DFT results

When RuMnCoSi (alloy, Fm-3m) is measured, the saturation moment per atom is 0.98 μB (3 K, vibrating sample magnetometry). When RuMnCoSi [F-43m] is calculated with LDA (VWN), the magnetic moment per atom is 1.00 μB per atom.
We ran PBE+U on BaCrF5 [P212121] and found that its magnetic moment per atom is 0.43 μB per atom.